Computed values

1. LaSbS$_{2}$F$_{2}$ in Pmn2$_{1}$, No. 31, (001) in-plane biaxial strain of +1.5%: DD-r²SCANH theoretical E$_{g}$^dir 2.928 eV
2. Zn$_{5}$HgMg$_{2}$Se$_{8}$ in P3m1, No. 156, in the Mg$_{2}$HgZn$_{5}$S$_{8}$ lattice: HISS theoretical E$_{g}$^dir 2.353 eV
3. Sn3S5Se in P31m, +1.5% biaxial strain in the (0001) plane: DFT-LDA theoretical E$_{g}$^dir 1.177 eV
4. Al2SeS in P2/m: r2SCAN meta-GGA theoretical E$_{g}$^dir 1.993 eV
5. AlGa$_{2}$ScN$_{4}$ in P$\bar{4}$2m, No. 111, (100) in-plane biaxial strain of -1.6%: PBE0 theoretical E$_{g}$^dir 4.873 eV
6. BiZnO$_{2}$I in I4mm, No. 107: DFT-LDA theoretical E$_{g}$^dir 1.766 eV
7. anatase-type ZrO2 in I41/amd, at 12 GPa: WC theoretical E$_{g}$^dir 4.162 eV; vs experimental value: ZrO2 (monoclinic, P21/c) at ambient pressure: smallest direct gap = 5.3 eV (electron energy loss spectroscopy)
8. Ga3NP2 in Imm2: HSE06 hybrid DFT theoretical E$_{g}$^dir 1.215 eV
9. RbSe in Immm, No. 71: GW (G₀W₀@PBEsol) theoretical E$_{g}$^dir 3.390 eV
10. ZnSnMg$_{2}$O$_{4}$ in Pmm2, No. 25: GGA-PBEsol theoretical E$_{g}$^dir 1.661 eV
11. Pd$_{2}$ZrO$_{6}$ in P$\bar{3}$1m, No. 162: WC theoretical E$_{g}$^dir 1.184 eV
12. Ru$_{4}$GeSi$_{3}$ in R3, No. 146: HSE06 hybrid DFT theoretical E$_{g}$^dir 0.805 eV
13. ZnAg$_{2}$SiSSe$_{3}$ in Cm, No. 8, (100) in-plane biaxial strain of -2.4%: DD-r²SCANH theoretical E$_{g}$^dir 2.069 eV
14. ZrKCs$_{2}$OH$_{5}$ in I4mm, No. 107, +1% uniaxial deformation along [100], cell otherwise fixed: DD-RSH-CAM+SOC theoretical E$_{g}$^dir 5.383 eV
15. Zn$_{5}$SSe$_{3}$Te in Imm2, No. 44: MN15 theoretical E$_{g}$^dir 3.283 eV
16. AsSeCl in P3m1, No. 156, at a pressure of 1 GPa: HSE06+D3 theoretical E$_{g}$^dir 1.744 eV
17. strontium monoaluminate in Pnma, No. 62, at a pressure of 5 GPa: r2SCAN meta-GGA theoretical E$_{g}$^dir 5.207 eV; vs experimental value: SrAl2O4 (P21) at ambient pressure: optical gap = 6.5 eV (onset of fundamental absorption in VUV spectra)
18. InGaSe$_{2}$ in R3m, No. 160: HLE17 theoretical E$_{g}$^dir 0.872 eV
19. GaAlBaB$_{2}$O$_{7}$ in R3, No. 146, +2.4% uniaxial deformation along [11$\bar{2}$0], cell otherwise fixed: DD-RSH-CAM theoretical E$_{g}$^dir 8.843 eV
20. Mg$_{2}$CaP$_{2}$O$_{8}$ in P$\bar{3}$, No. 147: mBJ theoretical E$_{g}$^dir 8.094 eV
21. ScSb$_{3}$Se$_{6}$ in R3m, No. 160: r²SCAN0 theoretical E$_{g}$^dir 1.394 eV
22. CaC$_{2}$N$_{2}$Se$_{2}$ in C2/c, No. 15, +3.6% uniaxial deformation along [010], cell otherwise fixed: r²SCAN+D3(BJ) theoretical E$_{g}$^dir 3.416 eV
23. Nb$_{2}$Li$_{2}$Se$_{3}$O in P3m1, No. 156: GGA-PBEsol theoretical E$_{g}$^dir 1.313 eV
24. InScSb$_{2}$S$_{6}$ in R3m, No. 160: HSE06 hybrid DFT theoretical E$_{g}$^dir 1.215 eV